Calculated properties

When MoWPt4NiSi5 (Pm, #6) is calculated with SevenNet-l3i5 (machine-learned potential), the average volume per atom is 14.8 Å3/atom. When CrPtTe2 (P-3m1, #164) is calculated with PBEsol, the average volume per atom is 21.1 Å3/atom. When C40 NbSi2 (P6222, #180) is calculated with PET-OMAD-S (machine-learned potential), the average volume per atom is 14.4 Å3/atom. As measured, it has a volume of 14.60 Å³/atom (diffraction). When zircon-type HfSiO4 is calculated with r2SCAN, the average volume per atom is 10.8 Å3/atom. In experiments on it, the volume is 10.73 Å³/atom (diffraction). When MgCu2O3 (Pmmn) is calculated with PBEsol, the average volume per atom is 9.9 Å3/atom. In the lab, MgCu2O3 (Pmmn) shows a volume of 9.94 Å³/atom (diffraction). We ran PBEsol on tetragonal SnF2 and found that its average volume per atom is 17.4 Å3/atom. Experiment gives SnF2 (P212121) a volume of 18.11 Å³/atom (diffraction). When TaSi3C4 (P3m1, #156) is calculated with SevenNet-l3i5 (machine-learned potential), the average volume per atom is 11.3 Å3/atom. We ran PBEsol on BaCaH4Ge2O8 (I-4, #82) and found that its average volume per atom is 11.4 Å3/atom. When LaYAl2O6 (P4/mmm, #123) is calculated with r2SCAN, the average volume per atom is 10.4 Å3/atom. We ran PBEsol on Sc2InN3 (Pmmm, #47) and found that its average volume per atom is 11.7 Å3/atom. We ran PBE on B20 MnSi (P213) and found that its average volume per atom is 11.5 Å3/atom. As measured, MnSi (P213) has a volume of 11.82 Å³/atom (diffraction). We ran PBEsol on LiAgBiNbO6 (R3) and found that its average volume per atom is 12.1 Å3/atom. We ran LDA on ferroelectric LiNbO3 and found that its average volume per atom is 10.2 Å3/atom. In experiments on it, the volume is 10.61 Å³/atom (293 K, diffraction). When Al2GaBAs4 (P-42m, #111) is calculated with PBE, the average volume per atom is 21.0 Å3/atom. When HfGeN2O (Cc, #9) is calculated with SevenNet-l3i5 (machine-learned potential), the average volume per atom is 17.6 Å3/atom. When W2MoS6 (Cm, #8) is calculated with MACE-MPA-0+D3(BJ) (machine-learned potential), the average volume per atom is 17.6 Å3/atom. When GeSc2SeS3 (Imm2, #44) is calculated with PBEsol, the average volume per atom is 20.6 Å3/atom. When La3VO6 (P-62m, #189) is calculated with PBEsol, the average volume per atom is 19.7 Å3/atom. We ran PET-OMAD-S (machine-learned potential) on Al8Sb3As3Bi2 (Fmm2) and found that its average volume per atom is 27.3 Å3/atom. We ran r²SCAN+D3(BJ) on Ga2TeSe (P-3m1, #164) and found that its average volume per atom is 27.4 Å3/atom. We ran PBE on CuAu-I ordered InGaAs2 (P-4m2) and found that its average volume per atom is 27.1 Å3/atom. We ran PBEsol on GeCSi10 (Cm, #8) and found that its average volume per atom is 18.5 Å3/atom. When InGaSb2 (I-42d, #122) is calculated with PET-OMAD-S (machine-learned potential), the average volume per atom is 31.4 Å3/atom. When CrSBr (Pmmn, #59) is calculated with rev-vdW-DF2, the average volume per atom is 22.0 Å3/atom.